Task: estimate the BEEF-vdW result for GePtS2Te2 (P-3m1).
Answer: formation energy per atom -0.2 eV atom⁻¹

Q: What does r2SCAN give for Sc2MnIr2NiAl2 (P-4m2) (remark: doubtful)?
A: The D(E) averaged from about 0.2 eV below to about 0.2 eV above E_F is 0.528 states/eV per atom, the spin polarization P close to the Fermi level is -14.14 %, the Voigt–Reuss–Hill shear modulus is 60.30 GPa, the E_Hill is 159.6 GPa, the elastic stiffness constant C11 is 251.7 GPa and the elastic stiffness constant C12 is 59.36 GPa.

Q: What does PBE+U give for the europium rhodium boride Eu3Rh8B6 (Fmmm)?
A: The largest local magnetic moment (spin contribution) is 6.710 Bohr magnetons.

Task: estimate the PET-OMat-S (machine-learned potential) result for the tantalum niobium carbide TaNb5C6 (Amm2).
Answer: lowest zone-center optical phonon frequency (negative if imaginary) 71.35 cm⁻¹

Task: estimate the HSE12 result for the Ni-Cu compound NiCu6 (C2/m).
Answer: D(E) averaged from about 0.2 eV below to about 0.2 eV above E_F 0.248 states/eV per atom

Task: estimate the SCAN+rVV10 result for MoSn3S6Se2 (C2/m).
Answer: D(E) averaged from about 0.4 eV below to about 0.4 eV above E_F 0.465 states/eV per atom

Task: estimate the MACE-MPA-0 (machine-learned potential) result for BaZrPI (R3m).
Answer: formation energy per atom -1.1 eV atom⁻¹

As measured, Ba2CoMoO6 (Fm-3m) has a = 8.088 Å (295 K, powder X-ray diffraction).
Task: estimate the PBEsol result for double perovskite Ba2CoMoO6.
Answer: mass per unit volume 6.850 g/cm3, nearest-neighbor distance averaged over all atoms 2.124 Å, length of lattice vector a 7.987 Å and average Co-site bond length (6 nearest neighbors) 2.061 Å

Q: What does HSE06 give for the calcium nickel silver antimonide Ca2Ni4AgSb3 (P-4m2) (using the Ca2Pd4AgSb3 cell parameters) (remark: doubtful)?
A: The D(E) averaged from about 0.2 eV below to about 0.2 eV above E_F is 0.440 states/eV per atom.

Q: What does HISS give for the Ta-W-Cu compound TaW3Cu2 (Cmmm) (+1.5% uniaxial strain parallel to [010])?
A: The mean atomic volume is 15 Å³ per atom.

Task: estimate the PET-OMAD-S (machine-learned potential) result for CuBS2 (I-42d) (biaxially strained by -0.8% in the (100) plane).
Answer: E(ε) − E(0) 0.937 meV/atom and average in-plane stress (tensile positive) -1.380 GPa

Q: What does SevenNet-l3i5 (machine-learned potential) give for the lanthanum vanadium carbide La2V2C3 (C2/m)?
A: The formation energy per atom is -0.4 eV atom⁻¹.